| Compound | Space group | Case | Method | Remark | ω_max(Γ) [cm⁻¹] | expt. |
|---|---|---|---|---|---|---|
| wurtzite GaN | P63mc | - | r2SCAN | without LO-TO splitting | 697 | highest zone-centre phonon 692 cm⁻¹ (300 K, inelastic x-ray scattering) |
| tetragonal Pb₂SnNbO₆ | P4/mmm, #123 | - | SevenNet-l3i5 (machine-learned potential) | without LO-TO splitting | 599 | - |
| tetragonal Hg₂BrI | I4mm, #107 | ε_biax = +2% in the (110) plane | PBEsol | without LO-TO splitting | 186 | - |
| hexagonal In₂Bi | P6/mmm, #191 | - | PBE | without LO-TO splitting | 87 | - |
| CdZnSeTe | Pmm2 | +2% biaxial strain in the (001) plane, other dimensions held | PET-MAD-S 1.6 (machine-learned potential) | without LO-TO splitting | 173 | - |
| BiSBr (bismuth sulfide bromide) | - | 2D sheet, strained +1.5% along both in-plane axes | r2SCAN | without LO-TO splitting | 240 | - |
| hexagonal KAl₄O₆I | P6/mmm, #191 | - | r2SCAN | without LO-TO splitting | 1095 | - |
| NiIn2 | Fm-3m | - | PBEsol | without LO-TO splitting | 182 | - |
| WMoS2Se2 | - | sheet, +0.8% uniaxial strain along a shortest lattice vector | Stillinger-Weber (force field) | without LO-TO splitting | 466 | - |
| cubic aluminum arsenide | - | P = 6 GPa | PBE+D3(BJ) | without LO-TO splitting | 390 | AlAs (zinc blende, F-43m) at ambient pressure: highest zone-centre phonon 363 cm⁻¹ (Raman) |
| orthorhombic TiSiO₄ (titanium orthosilicate) | Cmmm, #65 | ε_biax = -1.5% in the (010) plane | PBEsol | without LO-TO splitting | 878 | - |
| cubic PTO | Pm-3m, #221 | P = 16 GPa | PET-OMat-S (machine-learned potential) | without LO-TO splitting | 550 | PbTiO3 (tetragonal, P4mm) at ambient pressure: highest zone-centre phonon 794 cm⁻¹ (single crystal, A1(LO3) mode, Raman) |
| tetragonal SiGeO₄ | P-42₁m, #113 | - | PBE | without LO-TO splitting | 847 | - |
| zinc blende aluminium phosphide | F-43m, #216 | in the unit cell of GaP | PBE | without LO-TO splitting | 428 | unstrained AlP (F-43m): zone-centre TO phonon 54.6 meV (300 K) |
| Na2CdSe2O6 | R-3m | - | MACE-MPA-0 (machine-learned potential) | without LO-TO splitting | 782 | - |
| tetragonal LiCdPO₄ | I-4, #82 | ε_biax = -1.6% in the (110) plane | PBE | without LO-TO splitting | 973 | - |